Calculated properties

Tersoff (force field) predicts that 4H-germanium (under biaxial strain of +2.25% in the (10-10) plane, other dimensions fixed) (remark: without LO-TO splitting) has a highest optical phonon frequency at Γ of 318 cm^-1. In the lab, unstrained Ge (diamond cubic, Fd-3m) shows a highest zone-centre phonon of 300.5 cm⁻¹ (300 K, micro-Raman spectroscopy).
mBJ gives monoclinic ordered Sc0.75In0.25N in P21/m a directional harmonic mean hole mass ⟨1/m_h*⟩⁻¹ of 0.603 m0.
DFT (PBEsol) gives monoclinic AlGa3In2N6 in Cm (+0.75% (100) biaxial strain) a volume per atom of 12.7 Å³ per atom.
PET-MAD-S 1.6 (machine-learned potential) gives orthorhombic CuGaSTe in Aem2 a formation energy of -0.46 eV/atom.
DFT (PBE) gives orthorhombic AsGaInP in Pmm2 a volume per atom of 25.0 Å³ per atom.
WC gives TaRhIr2 in P4/mmm a DOS within ~0.2 eV of E_F of 0.399 states/eV per atom and a mean Fermi speed of 6.028 10⁵ m/s.
SCAN gives Hf8Al2C3N3 in P3m1 a DOS within ~0.4 eV of E_F of 0.301 states/eV per atom.
Tersoff (force field) predicts that GeSi7 in Cm (at 0.5 GPa) has a minimum optical phonon frequency ω_min at the Γ point (imaginary modes negative) of 142.9 cm^-1.
rigid-ion Morse (force field) gives ScZnAlO4 in R3m (-3% biaxial strain in the (0001) plane) an E(ε) − E(0) of 19.87 meV/atom and an avg. in-plane stress (+ = tension) of -10.48 GPa.
revPBE predicts that cubic perovskite silver tantalate has an electron band mass of 0.34 m0.
r²SCAN+D4 gives L10 AuCu in P4/mmm (-1% (001) biaxial strain) a DOS within ~0.2 eV of E_F of 0.298 states/eV per atom and a mean Fermi speed of 11.68 10⁵ m/s.
DFT (PBEsol) gives Ga2PAs in Ima2 an E − E(P-4m2 ordering) of 0.860 meV/atom.
DFT (PBE) gives hexagonal AlC2Hf4In in P-6m2 a DOS within ~0.2 eV of E_F of 0.272 states/eV per atom.
DFT (PBE) predicts that Zn2SSe in P3m1 has a single-crystal elastic constant C33 of 122.3 GPa and a single-crystal elastic constant C44 of 24.51 GPa.
PW91 gives tetragonal NbAs (niobium monoarsenide) in I41md (-3% (100) biaxial strain) a calculated band-gap energy of 0.00 eV. In experiments on unstrained NbAs (I41md), the band gap is 0 eV (a metal, no gap).
SCAN predicts that VCl in Fm-3m (remark: not the ground state) has a magnetic moment of 1.84 μB per atom.
DFT (PBEsol) predicts that cubic K2OsBr6 (potassium hexabromoosmate(IV)) in Fm-3m (uniaxial [001] strain of -2%) has a DOS within ~0.2 eV of E_F of 0.523 states/eV per atom, a spin polarisation near the Fermi level of -94.50 %, a maximum atom-resolved spin moment of 1.392 μB, an E(ε) − E(0) of 0.471 meV/atom and a uniaxial normal stress (compression negative) of -0.227 GPa.
DFT (PBEsol) gives AuAg2Sn in Pmm2 (-0.8% biaxial strain in the (010) plane) a calculated band-gap energy of 0.00 eV.
r²SCAN+rVV10 gives tetragonal Ge2InO6Ta in P4/mmm (remark: without LO-TO splitting) a highest optical phonon frequency at Γ of 832 cm^-1.
DFT (PBEsol) gives alpha-Zr in P63/mmc (+2% uniaxial strain along [11-20]) a calculated band-gap energy of 0.00 eV. As measured, unstrained Zr (P63/mmc) has a band gap of 0 eV (a metal, no gap).
DFT (PBE) gives Ca2V2O5 in Pbam (remark: not the ground state) a DOS within ~0.4 eV of E_F of 0.520 states/eV per atom, a spin polarisation near the Fermi level of 58.59 % and a maximum atom-resolved spin moment of 1.538 μB.
rev-vdW-DF2 predicts that TaMo3S8 in Imm2 (-2.25% biaxial strain in the (010) plane) has a DOS within ~0.4 eV of E_F of 0.293 states/eV per atom, an E(ε) − E(0) of 16.38 meV/atom and an avg. in-plane stress (+ = tension) of -6.447 GPa.
GFN1-xTB (tight binding) gives SnSi2 in Cm a volume per atom of 24.8 Å³ per atom.
HSE06@PBE gives orthorhombic GeO8SiSn2 in Immm (-0.75% (001) biaxial strain) a calculated smallest direct gap of 3.514 eV.
MACE-MPA-0 (machine-learned potential) gives HfSi2N4 in Pm a formation energy of -1.11 eV/atom.
SevenNet-l3i5 (machine-learned potential) predicts that Sr3HfTi2O9 in P4/mmm (+2% biaxial strain in the (001) plane, other dimensions held) has an E(ε) − E(0) of 12.54 meV/atom and an avg. in-plane stress (+ = tension) of 7.389 GPa.
HSE06@PBE gives tetragonal BaOSSr in P4/mmm a calculated band-gap energy of 3.34 eV.
DFT (PBEsol) gives ZrAlCSi in R3m (remark: doubtful: it includes the strain energy of another functional's geometry) a formation energy of -0.29 eV/atom.
PET-OMAD-S (machine-learned potential) gives Pb2GaSbO6 in P4/mmm (-1% biaxial strain in the (100) plane) a volume per atom of 12.4 Å³ per atom.
DFT (PBEsol) gives tetragonal Cu3Fe in P4/mmm (-1.2% (001) biaxial strain) a cell length a of 3.490 angstrom, a lattice constant c of 3.734 angstrom, a calculated density of 8.998 g/cm3, a ⟨d_NN⟩ of 2.468 angstrom, a shortest Fe–neighbor distance in the first coordination shell of 2.468 angstrom and a maximum first-shell bond length around iron of 2.556 angstrom.
DFT (PBEsol) gives rhombohedral C4SSeTe2Tl8 in R3m (+1% (11-20) biaxial strain) a cell length a of 4.043 angstrom, a lattice constant c of 86.45 angstrom, a calculated density of 8.421 g/cm3, a ⟨d_NN⟩ of 2.406 angstrom, a shortest S–neighbor distance in the first coordination shell of 2.650 angstrom and a maximum first-shell bond length around sulfur of 2.844 angstrom.
DFT (PBEsol) predicts that orthorhombic Te (tellurium) in Cmmm has a calculated density of 6.797 g/cm3, a ⟨d_NN⟩ of 3.138 angstrom, a cell length a of 4.321 angstrom, a b of 4.598 angstrom, a lattice constant c of 3.138 angstrom and a shortest interatomic distance involving Te of 3.138 angstrom. As measured, Te (hexagonal-rhombohedral, P3121) has a density of 6.24 g/cm³ (293 K).